First-principles data

defect chalcopyrite Al2HgSe4 / PET-OMAD-S+D3(BJ) (machine-learned potential) / volume: 24.1 A^3/atom; vs measured: volume 24.99 Å³/atom (diffraction)
TaAl (space group Pm-3m) / PET-OMat-S (machine-learned potential) / volume: 16.7 A^3/atom